Computed values

In the lab, unstrained Sc3CoC4 (Immm) shows a volume of 11.11 Å³/atom (293 K, diffraction). When Sc3CoC4 (Immm) (-2% uniaxial deformation along [100]) is calculated with PET-OMat-S (machine-learned potential), the volume is 11.0 Å³ per atom. We ran WC on HfMoCo2Si2 (Pmc21) (+1.5% (001) biaxial strain, out-of-plane dimension fixed) and found that its computed band gap is 0.00 eV.